B20 CoSi [P213] by PBE+D3 => bulk modulus 242 GPa; vs experiment: bulk modulus 207 GPa
Lu [P63/mmc] by r2SCAN+D4 => bulk modulus 49 GPa; vs experiment: bulk modulus 47.6 GPa (CRC handbook value)
fluorite-type SrCl2 [Fm-3m] by BEEF-vdW => bulk modulus 31 GPa; vs experiment: bulk modulus 34.3 GPa
Nb4AlC3 MAX phase by optB88-vdW => bulk modulus 215 GPa
rock-salt BaO [Fm-3m] by r2SCANh => bulk modulus 77 GPa; vs experiment: bulk modulus 74.06 GPa (298 K, isothermal)
orthorhombic Bi2S3 by vdW-DF-cx => bulk modulus 41 GPa; vs experiment: bulk modulus 36.6 GPa
ZnCr2O4 [Fd-3m] by r²SCAN => bulk modulus 200 GPa; vs experiment: bulk modulus 183.1 GPa (spinel)
FeAl [Pm-3m] by r2SCAN, Reuss's bound, as under hydrostatic pressure => bulk modulus 105 GPa; vs experiment: bulk modulus 152 GPa
rhombohedral BiFeO3 by r²SCAN => bulk modulus 109 GPa; vs experiment: bulk modulus 100 GPa (powder, synchrotron XRD in a diamond anvil cell at room temperature)
ZrMo2 Laves phase by revPBE+D3 => bulk modulus 204 GPa; vs experiment: bulk modulus 200.4 GPa
geversite (PtSb2) by r²SCAN => bulk modulus 117 GPa
gillespite I (BaFeSi4O10) by HSE06 => bulk modulus 88 GPa; vs experiment: bulk modulus 62 GPa (gillespite I (tetragonal), single crystal, isothermal, static compression)
cubic Mg2Si [Fm-3m] by AM05 => bulk modulus 55 GPa; vs experiment: bulk modulus 55 GPa
MgCu2-type ZrFe2 by rVV10 => bulk modulus 156 GPa; vs experiment: bulk modulus 148.2 GPa (C15 Laves, polycrystal, corrected for porosity, ultrasonic pulse-echo)
orthorhombic CeNiC2 [Amm2] by r2SCAN, Reuss's bound, as under hydrostatic pressure => bulk modulus 135 GPa
InVO4 [Cmcm] by vdW-DF-cx, Reuss's bound, as under hydrostatic pressure => bulk modulus 74 GPa; vs experiment: bulk modulus 69 GPa (powder, synchrotron X-ray diffraction in a diamond-anvil cell)